Task: estimate the LDA result for IrMgSb (F$\bar{4}$3m).
Answer: bulk modulus B$_0$ 128 GPa

Task: estimate the PBEsol result for Al$_2$NiTa (P4/mmm).
Answer: bulk modulus B$_0$ 171 GPa

Task: estimate the PBEsol result for rutile-type O$_2$Si.
Answer: bulk modulus B$_0$ 294 GPa
Experimentally, it has a bulk modulus of 306 GPa (stishovite, adiabatic).

Q: What does PBEsol give for BiOS (I4/mmm)?
A: The bulk modulus B$_0$ is 80 GPa.

Task: estimate the PET-OMAD-S (machine-learned potential) result for HgIn$_2$SeTe$_3$ (Cm).
Answer: bulk modulus B$_0$ 27 GPa

Task: estimate the PBEsol result for GaN$_2$Y (P2/m).
Answer: bulk modulus B$_0$ 174 GPa

Task: estimate the r2SCAN result for Mn (Fm$\bar{3}$m).
Answer: bulk modulus B$_0$ 308 GPa
Experimentally, Mn (I-43m) has a bulk modulus of 131 GPa (powder, X-ray diffraction in a diamond anvil cell to 42 GPa).

Q: What does HSE06 give for HfO$_8$P$_2$Sr (P$\bar{3}$)?
A: The bulk modulus B$_0$ is 67 GPa.

Task: estimate the PBEsol result for Hf2AlN (R-3m).
Answer: bulk modulus B$_0$ 158 GPa

Q: What does PBEsol give for MgCdZn2S4 (I-4)?
A: The bulk modulus B$_0$ is 68 GPa.

Q: What does PBEsol give for GaTiV$_6$ (Amm2)?
A: The bulk modulus B$_0$ is 175 GPa.

Q: What does rVV10 give for Pt$_3$S$_2$Se$_4$ (Cm)?
A: The bulk modulus B$_0$ is 52 GPa.

Q: What does PET-OMat-S (machine-learned potential) give for HfO$_6$TaV (P4$_2$nm)?
A: The bulk modulus B$_0$ is 206 GPa.

Task: estimate the rVV10 result for BrGaI$_2$ (Cm).
Answer: bulk modulus B$_0$ 13 GPa

Q: What does PBEsol give for IrRhZn4Si2 (P-6m2)?
A: The bulk modulus B$_0$ is 161 GPa.

Task: estimate the MACE-MPA-0 (machine-learned potential) result for Ru2IrNi (Pmm2).
Answer: bulk modulus B$_0$ 302 GPa